Formula; Symmetry; System; Method; Result; lab value
Ti3NbMn6Al2; P3m1; -; DFT-r2SCAN; atomic volume 14.6 Å3/atom; -
trigonal ScAlP2; P3m1; -; r²SCAN+rVV10; "ρ 2.84 g/cm^3; decomposition energy ΔEd (compound minus competing phases) 74 meV per atom; cohesive energy (E_coh) 4.91 eV/atom; DOS at EF 0.14 per eV per atom"; -
Sr4RuO6; R-3c; -; DFT-r2SCAN; atomic volume 14.8 Å3/atom; -
tetragonal NbWB2; I41md; -; DFT-r2SCAN; "rigidity modulus 217 GPa; elastic modulus 529 GPa"; -
triclinic Ag2TaNbTe5; P-1; -; r²SCAN+rVV10; formation energy per atom -0.31 eV/atom; -
ErYO2(SeO4); P21/c; -; r²SCAN+rVV10; atomic volume 12.7 Å3/atom; -
monoclinic Ba3Mo2O8; C2; -; r²SCAN+U; "max. atomic moment 0.42 μ_B; net magnetization 0.00 T; ferromagnetic stabilization energy relative to the lowest competing magnetic order -1 meV per magnetic atom"; -
trigonal Ac2NiHfSbAsF4; P3m1; -; DFT-HSE06; net magnetic moment μ 0.00 μB per atom; -
orthorhombic CoO(OH); Pmn21; -; the RPA on the volume (on r²SCAN's orbitals); RPA equilibrium volume 6.98 Å3/atom; CoO(OH) (P63/mmc): volume = 7.77 Å³/atom (diffraction)
tetragonal CsAsTe; I-4; -; r²SCAN+rVV10; net magnetic moment μ 0.00 μB per atom; -
trigonal Ti7Nb2Mn12AlSn2; P-3m1; -; DFT-r2SCAN; atomic volume 15.7 Å3/atom; -
cubic TaVRu2; Fm-3m; -; DFT-r2SCAN; net magnetic moment μ 0.00 μB per atom; -
triclinic TmSc3O6; P-1; -; DFT-r2SCAN; "ρ 5.34 g/cm^3; decomposition energy ΔEd (compound minus competing phases) 28 meV per atom"; -
tetragonal MgCo3Zn2; P4/mmm; -; DFT-r2SCAN; computed energy gap 0.00 eV; -
orthorhombic TiMnAuP; Pmm2; -; r²SCAN+rVV10; "ρ 8.61 g/cm^3; decomposition energy ΔEd (compound minus competing phases) 66 meV per atom; cohesive energy (E_coh) 4.72 eV/atom; DOS at EF 0.53 per eV per atom"; -
NiMoN2; R3m; double counting: fixed, bands: r2scan, kelvin: 600; r²SCAN+DMFT at 600 K with a fixed double counting, paramagnetic; "paramagnetic DMFT band gap 0.0 eV; largest long-lived local moment along one axis in paramagnetic DMFT 1.33 μ_B; largest equal-time local moment along one axis in DMFT 1.66 μ_B"; -
CoMnF6; P-1; -; r²SCAN+U; net magnetic moment μ 0.00 μB per atom; -
tetragonal Co2Zn2Al; I4/mmm; -; r²SCAN+rVV10; atomic volume 11.9 Å3/atom; -
monoclinic SrRu2Si; P21/m; -; DFT-r2SCAN; "max. atomic moment 0.16 μ_B; net magnetization 0.00 T; magnitude of the spin polarisation P at the Fermi energy 0.00 %; ferromagnetic stabilization energy relative to the lowest competing magnetic order -25 meV per magnetic atom"; -
triclinic Y2Fe2GaGe2Si; P1; -; DFT-r2SCAN; "ρ 6.22 g/cm^3; decomposition energy ΔEd (compound minus competing phases) 29 meV per atom; cohesive energy (E_coh) 4.69 eV/atom; DOS at EF 0.34 per eV per atom"; -
monoclinic GaGe; C2/m; without spin polarization; r²SCAN+rVV10; "ρ 5.57 g/cm^3; cohesive energy (E_coh) 3.47 eV/atom; DOS at EF 0.187 per eV per atom"; -
tetragonal SrScZrN3; I4mm; -; DFT-r2SCAN; net magnetic moment μ 0.00 μB per atom; -
CuMgNiO3; Cm; -; r²SCAN+U; "rigidity modulus 85 GPa; elastic modulus 219 GPa"; -
hexagonal TaSi2N4; P63/mmc; -; DFT-r2SCAN; computed min. direct gap 0.52 eV; -